Simulation summary

hcp Ir (space group P63/mmc) / GGA-PBEsol / density of states within about 0.2 eV of the Fermi level: 1.171 states/eV per atom / mean Fermi velocity: 5.361 10⁵ m/s
PtPd₃Si₄ (space group Amm2, no. 38) / GGA-PBEsol / volume: 14.1 Å³/atom
MgZn3O4 (space group P3m1), +2% biaxial strain in the (0001) plane / PW91 / calculated band gap: 1.26 eV [lab value: Mg0.25Zn0.75O (alloy, wurtzite, P63mc): band gap 3.8 eV (film, 300 K, optical absorption)]
TiSi (space group Cmmm, no. 65), -1.6% (010) biaxial strain / r²SCAN / volume: 14.3 Å³/atom